First-principles data

- trigonal Ag3Bi2SbS6 (P-3m1, #164), external pressure of 1.5 GPa: LDA atomic volume 20.2 Å3/atom
- monoclinic ordered Si0.5Ge2.5N4 (Pm, #6): PET-MAD-S 1.6 (machine-learned potential) atomic volume 12.0 Å3/atom
- rhombohedral NbZrCN (R3m, #160): r2SCAN atomic volume 11.7 Å3/atom
- orthorhombic PtPdSi2 (Pmc21, #26): PET-OMat-S (machine-learned potential) atomic volume 15.2 Å3/atom
- trigonal Fe3Co10Ni (P3m1, #156): PBEsol atomic volume 10.5 Å3/atom
- orthorhombic W2MoSi6 (C222, #21), -1.2% isotropic strain within the (100) plane: PET-OMAD-S (machine-learned potential) atomic volume 13.1 Å3/atom
- orthorhombic In3PAs2 (Imm2, #44): PBEsol atomic volume 27.3 Å3/atom
- monoclinic CsRbLi4Cl6 (C2/m, #12): SevenNet-l3i5 (machine-learned potential) atomic volume 24.6 Å3/atom
- Zr3S4 (Cmmm): PET-OMat-S (machine-learned potential) atomic volume 19.6 Å3/atom
- zinc-blende InP (F-43m), +2% uniaxial strain along [111]: PBEsol atomic volume 25.7 Å3/atom; vs observed: unstrained InP (F-43m): volume = 25.41 Å³/atom (diffraction)
- tetragonal TaSbO5 (I4mm, #107): r2SCAN atomic volume 18.4 Å3/atom
- AuCu3-type LaSn3, +2.25% strain applied along the [001] axis: PET-MAD-S 1.6 (machine-learned potential) atomic volume 27.4 Å3/atom; vs observed: unstrained LaSn3 (Pm-3m): volume = 27.17 Å³/atom (diffraction)
- Rb2Co2Nb4O13 (C2/m): PBE+U atomic volume 14.8 Å3/atom
- monoclinic ZrCl4 (P2/c, #13): PET-MAD-S 1.6+D3(BJ) (machine-learned potential) atomic volume 27.4 Å3/atom; vs observed: volume = 27.82 Å³/atom (diffraction)
- hexagonal CsNiI3 (P63/mmc, #194): r2SCAN atomic volume 38.6 Å3/atom; vs observed: volume = 36.41 Å³/atom (100 K, diffraction)
- rock-salt YS (Fm-3m, #225): optB88-vdW atomic volume 21.2 Å3/atom; vs observed: volume = 20.65 Å³/atom (diffraction)
- Y2Sc2InN5 (I4/mmm): SevenNet-l3i5 (machine-learned potential) atomic volume 13.3 Å3/atom
- orthorhombic B4N3P (Imm2, #44): PET-OMAD-S+D3(BJ) (machine-learned potential) atomic volume 10.4 Å3/atom
- Si2N2O (Cmc21), -3% biaxial strain in the (001) plane: PET-MAD-S 1.6 (machine-learned potential) atomic volume 11.2 Å3/atom; vs observed: unstrained Si2N2O (Cmc21): volume = 11.82 Å³/atom (diffraction)
- orthorhombic Sn2AsBr (Pmn21, #31), -2% isotropic strain within the (010) plane: rev-vdW-DF2 atomic volume 28.5 Å3/atom
- rhombohedral GeSb2Te4 (R3m, #160): LDA atomic volume 29.8 Å3/atom
- monoclinic HfSi3O8 (C2, #5): optB88-vdW atomic volume 15.6 Å3/atom
- tetragonal Ba3Zr2TiO9 (P4/mmm, #123): SevenNet-0 (machine-learned potential) atomic volume 14.7 Å3/atom
- C15 ZrV2, +2.4% isotropic strain within the (001) plane: AM05 atomic volume 16.3 Å3/atom; vs observed: unstrained ZrV2 (Fd-3m): volume = 17.23 Å³/atom (diffraction)